Simulation summary

r²SCANh predicts that BiNbO4 (Pnna) has a theoretical band gap of 4.30 eV. As measured, BiNbO4 (Pnna) has a band gap of 3.08 eV (powder, diffuse reflectance).
PBE gives monoclinic BaCuB₂O₅ (#5) an ε(0) of 9.8. As measured, it has a static permittivity of 7.3 (ceramic, microwave frequency).
optB86b-vdW predicts that rock-salt NiO (remark: without LO-TO splitting) has a highest optical phonon frequency at Γ of 358 1/cm. Measurements on NiO (Fm-3m) find a highest zone-centre phonon of 399 cm⁻¹ (at room temperature, by infrared reflectivity, on a single crystal).
vdW-DF3-opt2 gives ferruccite (NaBF4) (Cmcm) a ΔHf of -3.05 eV atom⁻¹. As measured, it has a formation enthalpy of -1845 kJ/mol (298 K, Kubaschewski's thermochemical tables).
revTPSS gives full-Heusler Ru₂TiSi a volume per atom of 13.1 A^3/atom.
revPBE predicts that hexagonal BaMnO₃ (#186) has a theoretical band gap of 1.98 eV.
revTPSS gives CuAl2-type Fe₂B a volume per atom of 8.8 A^3/atom. When it is measured, the volume is 9.24 Å³/atom (diffraction).
HSE06 gives Y5Pb3 (P63/mcm) a net spin moment of 0.00 μ_B/atom.